Calculated properties

ordered In0.2Al0.8N [R-3m] by PBEsol -> volume 9 Å³ per atom
RuTa3O8 [Cmmm] by SCAN -> volume 11 Å³ per atom
cubic Laves phase CaAl2 by r2SCAN -> volume 21 Å³ per atom; vs experiment: volume 21.49 Å³/atom (diffraction)
ZrTaAlC [P-6m2] by LDA -> volume 15 Å³ per atom
isoferroplatinum (Pt3Fe) by LDA (remark: not the ground state) -> volume 14 Å³ per atom; vs experiment: volume 14.42 Å³/atom (diffraction)
AuBe5-type ZrNi5 by SevenNet-l3i5 (machine-learned potential) -> volume 13 Å³ per atom
Hf3BC2 [I4/mmm], at 16 GPa by PET-OMAD-S (machine-learned potential) -> volume 12 Å³ per atom
ScGaO3 [R-3] by SevenNet-0 (machine-learned potential) -> volume 11 Å³ per atom
Li6SbBi [R-3m], +1% biaxial strain in the (0001) plane by SCAN -> volume 18 Å³ per atom
Li2CuTeS3I [Cm], +2% biaxial strain in the (010) plane by PET-OMat-S (machine-learned potential) -> volume 25 Å³ per atom
CdNiSeTe [Cm] by r2SCAN -> volume 26 Å³ per atom
Ge5C [Imm2] by PET-OMat-S (machine-learned potential) -> volume 19 Å³ per atom